First-principles data

tetragonal Co₃Pt in No. 139, [001] axis strained uniaxially by -1.5%
functional: BEEF-vdW
density of states within about 0.2 eV of the Fermi energy: 1.079 states/eV per atom
near-EF spin polarization: -76.03 %
largest local spin magnetic moment μ_spin: 1.765 Bohr magnetons

orthorhombic Ni₃PdPtY in No. 74
functional: SevenNet-0 (machine-learned potential)
bulk modulus: 156 GPa

CdZn6Se7 in R3m
functional: Stillinger-Weber (force field)
cell volume per atom: 23.4 Å³/atom

monoclinic Fe₂Ge₃La₂Si in No. 8
functional: r²SCAN+rVV10
calculated band gap: 0.00 eV

orthorhombic bismuth tungstate (Bi₂WO₆) in No. 41
functional: HSE06 hybrid DFT
calculated band gap: 3.08 eV

GdZn2SiGe in P4/mmm
functional: r2SCAN meta-GGA
remark: doubtful: it includes the strain energy of another functional's geometry
formation energy: -0.38 eV per atom

Co2AgPd in P21/m
functional: DFT (PBEsol)
density of states within about 0.2 eV of the Fermi energy: 0.811 states/eV per atom
near-EF spin polarization: -63.28 %
largest local spin magnetic moment μ_spin: 1.837 Bohr magnetons

monoclinic Cd₂N₃Ta in No. 12, [100] axis strained uniaxially by +0.8%
functional: M05
calculated Eg (direct): 2.954 eV

monoclinic AlB₃N₄ in No. 8
functional: r²SCAN+rVV10
average electron effective mass: 0.68 m₀

Ba2Fe2O5 in P4/mmm
functional: AM05+SOC
remark: not the ground state
density of states within about 0.2 eV of the Fermi energy: 0.597 states/eV per atom
largest local spin magnetic moment μ_spin: 3.339 Bohr magnetons
largest single-atom μ_orb (magnitude): 0.050 Bohr magnetons
experiment: BaFeO2.5 (monoclinic vacancy-ordered perovskite, P21/c): ordered moment = 3.8 μB (for Fe, 300 K, neutron powder diffraction)

C10H16O5 in P1, at 0.5 GPa
functional: r²SCAN+D3(BJ)
cell volume per atom: 7.8 Å³/atom
experiment: C10H16O5 (P1) at ambient pressure: volume = 8.60 Å³/atom (200 K, diffraction)

Si3Ge5 in P-43m
functional: DFT (PBEsol)
lowest zone-center optical phonon frequency (negative if imaginary): 81.59 1/cm

tetragonal C₂NiTi in No. 129
functional: DFT (PBEsol)
remark: without LO-TO splitting
top zone-centre optical mode: 1316 1/cm

triclinic As₂CoMg₂O₈ in No. 2
functional: r2SCAN meta-GGA
remark: doubtful
direction-averaged hole mass mh (harmonic mean): 9.060 m₀

monoclinic BiPd₈Sn₂ in No. 12, [100] axis strained uniaxially by +0.8%
functional: r2SCAN meta-GGA
longest Sn bond length in the first coordination shell: 2.762 Å
average Poisson strain: -0.293 %

orthorhombic NbO₈Sc₂Ta in No. 30
functional: r2SCAN meta-GGA
average electron effective mass: 1.58 m₀

monoclinic CoTe₄Ti₂ in No. 12
functional: DFT (PBEsol)
cell volume per atom: 21.2 Å³/atom

rhombohedral CsFS₃ in No. 160
functional: DFT (PBEsol)
formation energy: -0.66 eV per atom

CuRh2Te4 in Fd-3m
functional: SCAN
remark: doubtful: it includes the strain energy of another functional's geometry
formation energy: -0.43 eV per atom

rhombohedral PtSe in No. 166
functional: optPBE-vdW
cell volume per atom: 20.8 Å³/atom

wurtzite gallium arsenide, (112̄0) biaxial strain, ε = +1.5%
functional: r2SCAN meta-GGA
cell volume per atom: 23.3 Å³/atom
experiment: unstrained GaAs (F-43m): volume = 22.59 Å³/atom (diffraction)

Mn6Ge2P in P-62m, spins ferromagnetic
functional: DFT (PBEsol)
density of states within about 0.2 eV of the Fermi energy: 0.829 states/eV per atom
near-EF spin polarization: 63.96 %
largest local spin magnetic moment μ_spin: 2.492 Bohr magnetons

hexagonal Pd₂S in No. 194
functional: HSE06 hybrid DFT
formation energy: -0.22 eV per atom

CsNaOsO4 in I-4, +1% uniaxial strain along [001]
functional: HSE06 hybrid DFT
average Poisson strain: -0.339 %

tetragonal ordered InP₀.₈₇₅Sb₀.₁₂₅ in No. 115
functional: r2SCAN meta-GGA
crystal density: 4.867 g cm⁻³
mean NN distance: 2.572 Å
unit cell dimension a: 8.473 Å
c: 5.975 Å
average distance from the P site to its 4 nearest neighbors: 2.570 Å

orthorhombic GaSc₃ in No. 71
functional: HSE06 hybrid DFT
remark: doubtful: it includes the strain energy of another functional's geometry
formation energy: -0.39 eV per atom

monoclinic Cs₂I₄O₂U in No. 12
functional: DFT (PBEsol)
calculated Eg (direct): 1.203 eV

trigonal GeLaN₂O₂Y in No. 156
functional: MACE-MPA-0 (machine-learned potential)
formation energy: -1.84 eV per atom

hexagonal Co₃GeSi₂Ti₃ in No. 174, uniaxial ε_[0001] = +3%, ε⊥ = 0
functional: r2SCAN meta-GGA
density of states within about 0.2 eV of the Fermi energy: 0.638 states/eV per atom
energy difference ΔE with respect to the unstrained lattice: 10.42 meV atom⁻¹
uniaxial stress σ (positive in tension): 8.724 GPa

monoclinic Au₄ScSr₂YZn₄ in No. 12
functional: DFT (PBEsol)
formation energy: -0.61 eV per atom

triclinic C₄N₅Se₃ in No. 2, (001) biaxial strain, ε = +1%
functional: rVV10
remark: doubtful: the average over energy may be far from the value at the Fermi level itself, and can even change the other way
density of states within about 0.4 eV of the Fermi energy: 0.193 states/eV per atom

Cu2VAlO4 in P-3m1
functional: CHGNet 0.3.0 (machine-learned potential)
shear modulus (VRH average): 33.90 GPa
VRH-averaged elastic modulus E: 93.94 GPa
C11: 164.9 GPa
C12: 89.57 GPa
C13: 102.9 GPa
C33: 409.0 GPa